Computed values

ZrTi3N4 (R-3m), +0.8% biaxial strain in the (0001) plane
functional: DFT (PBEsol)
lattice constant a: 3.063 Å
lattice constant c: 29.62 Å
density: 6.020 g/cm³
mean distance to the nearest neighbour: 2.142 Å
shortest distance from Zr to its first shell of neighbours: 2.241 Å
longest distance from Zr to its first shell of neighbours: 2.241 Å

YSc₃AlInN₆ (No. 25), -0.8% uniaxial strain along [100]
functional: DFT (PBEsol)
lattice constant a: 3.168 Å
lattice constant b: 4.587 Å
lattice constant c: 9.536 Å
density: 5.387 g/cm³
mean distance to the nearest neighbour: 2.212 Å
shortest distance from N to its first shell of neighbours: 2.137 Å

In₂Ga₂PAs₃ (No. 6)
functional: DFT (PBEsol)
lattice constant a: 5.797 Å
lattice constant b: 4.103 Å
lattice constant c: 8.262 Å
density: 5.279 g/cm³
mean distance to the nearest neighbour: 2.460 Å
β of the conventional cell: 90.08 °

perovskite BaZrS3 (Pnma), -3% biaxial strain in the (010) plane
functional: DFT (PBE)
lattice constant a: 6.953 Å
lattice constant b: 10.30 Å
lattice constant c: 6.816 Å
density: 4.420 g/cm³
mean distance to the nearest neighbour: 2.647 Å
shortest distance from Ba to its first shell of neighbours: 3.120 Å
measured: BaZrS3 (orthorhombic distorted perovskite (GdFeO3 type), Pnma): a = 7.053, b = 9.973 Å (powder, Pnma setting, X-ray diffraction, on the paper's own axes)

La₂ScAlO₆ (No. 123), at 20 GPa
functional: DFT (PBE)
lattice constant a: 3.847 Å
lattice constant c: 7.575 Å
density: 6.601 g/cm³
mean distance to the nearest neighbour: 2.029 Å
shortest distance from Al to its first shell of neighbours: 1.783 Å
longest distance from Al to its first shell of neighbours: 1.924 Å

kappa-phase Hf₉Mo₄Co
functional: DFT (PBE)
lattice constant a: 8.678 Å
lattice constant c: 8.407 Å

bismuth oxyselenide (No. 139), -0.8% biaxial strain in the (001) plane
functional: DFT (PBEsol)
lattice constant a: 3.843 Å
lattice constant c: 12.22 Å
density: 9.729 g/cm³
mean distance to the nearest neighbour: 2.496 Å
shortest distance from Bi to its first shell of neighbours: 2.309 Å
longest distance from Bi to its first shell of neighbours: 2.309 Å
measured: unstrained Bi2O2Se (I4/mmm): a = 3.891, c = 12.213 Å (diffraction)

TaNb2C3 (Immm), +2% biaxial strain in the (001) plane
functional: DFT-LDA
lattice constant a: 3.190 Å
lattice constant b: 4.510 Å
lattice constant c: 9.274 Å
density: 10.03 g/cm³
mean distance to the nearest neighbour: 2.218 Å
shortest distance from Ta to its first shell of neighbours: 2.207 Å

H2CoO2 (P-3m1), -1.6% biaxial strain in the (0001) plane
functional: r2SCAN+rVV10
lattice constant a: 3.070 Å
lattice constant c: 4.577 Å
density: 4.131 g/cm³
mean distance to the nearest neighbour: 1.189 Å
shortest distance from O to its first shell of neighbours: 0.968 Å
longest distance from O to its first shell of neighbours: 0.968 Å
measured: unstrained H2CoO2 (P-3m1): a = 3.173, c = 4.64 Å (powder, X-ray diffraction); unstrained H2CoO2 (β, C6 type, P-3m1): density = 3.81 g/cm³

Sr₂RuSnO₆ (No. 12)
functional: DFT (PBE)
lattice constant a: 9.837 Å
lattice constant b: 5.674 Å
lattice constant c: 5.758 Å
density: 6.218 g/cm³
mean distance to the nearest neighbour: 2.118 Å
β of the conventional cell: 125.3 °

Sc4InN5 (I4/m)
functional: DFT (PBE)
lattice constant a: 7.215 Å
lattice constant c: 4.549 Å
density: 5.114 g/cm³
mean distance to the nearest neighbour: 2.215 Å
shortest distance from Sc to its first shell of neighbours: 2.200 Å
longest distance from Sc to its first shell of neighbours: 2.303 Å

FeNiAs₈ (No. 15)
functional: DFT (PBE)
lattice constant a: 5.629 Å
lattice constant b: 11.27 Å
lattice constant c: 12.07 Å
β of the conventional cell: 92.60 °